Calculated properties

GGA-PBE run on orthorhombic ordered Si0.5Ge0.5 [Pmma], under uniaxial strain of +2.4% in the [001] direction (remark: without LO-TO splitting) finished: highest phonon wavenumber at q = 0 (without LO–TO splitting) = 459 cm^-1; vs expt.: Si0.5Ge0.5 (diamond-type random alloy, Fd-3m): highest zone-centre phonon = 490 cm⁻¹ (film, 300 K, Raman scattering)